With DFT-r2SCAN, we obtain for hexagonal cesium bromide (space group P6₃/mmc, hexagonal) (initial space group P63/mmc) a V/N of 48.5 Å³/atom. With DFT-HSE06, we obtain for HgSc2SeTe3 (space group P1) a V/N of 35.6 Å³/atom. With MACE-MPA-0+D3(BJ) (machine-learned potential), we obtain for Mg3Hf2ZrIr3In3 (space group Imm2) a V/N of 17.5 Å³/atom. Calculations on IrCu2Al (space group F-43m) with DFT-HSE06 yield a V/N of 12.9 Å³/atom. Calculations on VMnAl2 (space group F-43m) (-1% uniaxial strain along [110]) with HISS yield a V/N of 12.4 Å³/atom. With DFT-r2SCAN, we obtain for Li4Ba2Ca2SbAs3 (space group Cm) a V/N of 24.7 Å³/atom. With DFT-PBEsol, we obtain for zinc-blende indium nitride a V/N of 15.5 Å³/atom. Experimentally, InN (P63mc) has a volume of 15.39 Å³/atom (diffraction). With mBEEF, we obtain for trigonal Th₂N₂Se (space group P3̄m1, trigonal) a V/N of 20.0 Å³/atom.